DFT results

We ran DFT-LDA on HgMnSSe in R3m (on the lattice of CdMnSSe) and found that its theoretical energy gap is 0.00 eV.
When CdZnSe2 in R3m is calculated with HSE06@PBE, the theoretical energy gap is 1.43 eV. As measured, CdZnSe2 (alloy, F-43m) has a band gap of 2.1 eV (experimental value quoted from Adachi's 2009 compilation).
When HfZr3O8 in C2/m is calculated with HSE03, the theoretical energy gap is 4.93 eV.
When HfSn3Se8 in P-3m1 is calculated with PBE+D3(BJ) (remark: doubtful: the gap is so narrow that the bands may be crossed or inverted), the theoretical energy gap is 0.04 eV.
When YSc3InN5 in Cm is calculated with rSCAN, the theoretical energy gap is 1.11 eV.
We ran DFT (PBE) on MnGeS2 in C2/m (-1.5% biaxial strain parallel to (001), zero out-of-plane strain) (remark: doubtful: the gap is so narrow that the bands may be crossed or inverted) and found that its theoretical energy gap is 0.02 eV.
We ran LAK on In2GaAlS6 in P-6m2 (4 GPa) and found that its theoretical energy gap is 1.55 eV.
When K2S3 in Cmc2_1 (under biaxial strain of +1.5% in the (001) plane) is calculated with HSE06@PBE, the theoretical energy gap is 2.32 eV.
When B1 BeSe is calculated with HSE06 hybrid DFT, the theoretical energy gap is 0.61 eV. When BeSe (F-43m) is measured, the band gap is 4.0 eV.
When a two-dimensional (2D) nanosheet of Hf2TiS6 (-1.5% equibiaxial in-plane strain) is calculated with DFT (PBEsol), the theoretical energy gap is 0.35 eV.
We ran revPBE on AuInGa4Se8 in F-43m and found that its theoretical energy gap is 0.00 eV.
We ran PW91 on MnTaP2 in P-3m1 (on the lattice of MnVP2) and found that its theoretical energy gap is 0.00 eV.
When alpha-BaSnP2O8 is calculated with HSEsol, the theoretical energy gap is 5.75 eV. When it is measured, the optical gap is 3.65 eV (UV absorption edge, UV-Vis absorption).
We ran HSE06 hybrid DFT on LiNbO3 in P2_1/c (uniaxial strain ∥ [100]: -1.5%) and found that its theoretical energy gap is 4.89 eV. Experimentally, unstrained LiNbO3 (R3c) has a band gap of 3.76 eV (powder, diffuse reflectance).
When BaTi2HfO6 in R32 (6 GPa) is calculated with BLYP, the theoretical energy gap is 0.00 eV.
When anti-Ruddlesden-Popper Sr4P2O in I4/mmm (under biaxial strain of +4.5% in the (001) plane) is calculated with HSE06@PBE, the theoretical energy gap is 1.83 eV.
We ran r2SCAN meta-GGA on PtNi2 in P2_1/m (NSP calculation) and found that its theoretical energy gap is 0.00 eV.
When NbCl2I2 in Immm is calculated with rev-vdW-DF2, the theoretical energy gap is 0.88 eV.
When Sn3GeO4 in Cm (4 GPa) is calculated with DFT-LDA, the theoretical energy gap is 0.95 eV.
We ran DFT (PBE) on AlPb2NbO6 in I4mm (Amm2 order with 100% unlike pairs) and found that its theoretical energy gap is 2.62 eV.
We ran PBE+D3(BJ) on InTe in P-6m2 and found that its theoretical energy gap is 0.22 eV. In experiments on InTe (I4/mcm), the band gap is 0.22 eV (polycrystal, optical absorption).
We ran HSEsol on SiO2 in I41/amd and found that its theoretical energy gap is 8.11 eV. When SiO2 (phase not stated) is measured, the band gap is 9.0 eV (300 K).
We ran DFT (PBE) on Ga2Cu in P-3m1 and found that its theoretical energy gap is 0.00 eV.
When Au4SSe in Amm2 is calculated with PBE0, the theoretical energy gap is 1.71 eV.
When ZrVSi in P4/nmm (shear strain of +1.5% between the [001] and [100] directions) is calculated with DFT (PBEsol), the theoretical energy gap is 0.00 eV.
We ran LDA (VWN) on SrHfSb2Te2 in P4mm (-1.5% biaxial strain in the (100) plane) and found that its theoretical energy gap is 0.00 eV.
We ran PBE0 on PbZrO3 in P4mm and found that its theoretical energy gap is 3.86 eV.
We ran B3LYP on Hf3ZrO8 in P1 (on the lattice of ZrTi3O8) and found that its theoretical energy gap is 6.33 eV.
When Hf6NbC4N3 in R3m (under biaxial strain of -1% in the (11-20) plane) is calculated with DFT (PBEsol), the theoretical energy gap is 0.00 eV.
We ran DFT (PBEsol) on Fe4HgPb in P-6m2 (using the Ru4HgPb cell parameters) and found that its theoretical energy gap is 0.00 eV.
We ran GW (G0W0 from PBE) on AgBr in F-43m and found that its theoretical energy gap is 2.22 eV. Experiment gives AgBr (Fm-3m) a band gap of 2.69 eV.
When CsH2PO3Te in Cm is calculated with PBE0@PBE, the theoretical energy gap is 4.47 eV.